Simulation summary

DFT-LDA run on indium aluminum selenide InAl3Se4 [P63mc, hexagonal], under 3 GPa finished: volume per atom = 23.1 Å3/atom
DFT-LDA run on CaYNO [P4/mmm, tetragonal] finished: volume per atom = 13.7 Å3/atom
GGA-PBEsol run on SrCaZnTeO6 [Cm] finished: volume per atom = 12.2 Å3/atom
N12 run on tetragonal SrTiO3 [I4/mcm, tetragonal] finished: volume per atom = 11.7 Å3/atom [expt.: volume = 11.84 Å³/atom (diffraction)]
GGA-PBEsol run on LaYPd4Al2 intermetallic [P-6m2, hexagonal] finished: volume per atom = 19.2 Å3/atom
HSE12 run on GaAl3N3Sb [Cm, monoclinic] finished: volume per atom = 15.3 Å3/atom
r2SCAN meta-GGA run on Ti2GeO6 [P-31m, trigonal] finished: volume per atom = 9.7 Å3/atom
GGA-PBEsol run on Ba2ZnAsSb [P21/m, monoclinic] finished: volume per atom = 33.6 Å3/atom
vdW-DF2 run on Mg3Cd3Se5Te [P3m1, trigonal] finished: volume per atom = 31.1 Å3/atom
r2SCAN meta-GGA run on Ag4SrP2 [R-3m] finished: volume per atom = 19.9 Å3/atom
r2SCAN meta-GGA run on tin germanide SnGe5 [Cm, monoclinic] finished: volume per atom = 24.9 Å3/atom
GGA-PBEsol run on RbCs2TeF [P4/mmm, tetragonal] finished: volume per atom = 36.6 Å3/atom
PET-OMAD-S (machine-learned potential) run on magnesium tantalum niobium nitride Mg4TaNbN6 [Cm, monoclinic], +2.4% (100) biaxial strain finished: volume per atom = 13.5 Å3/atom
r2SCAN+D4 run on magnesium zinc telluride MgZnTe2 [P-4m2, tetragonal] finished: volume per atom = 30.7 Å3/atom
r2SCAN meta-GGA run on Ta2Mo [P4/nmm] finished: volume per atom = 17.1 Å3/atom
GFN1-xTB (tight binding) run on CSi3 [P-3m1, trigonal] finished: volume per atom = 16.3 Å3/atom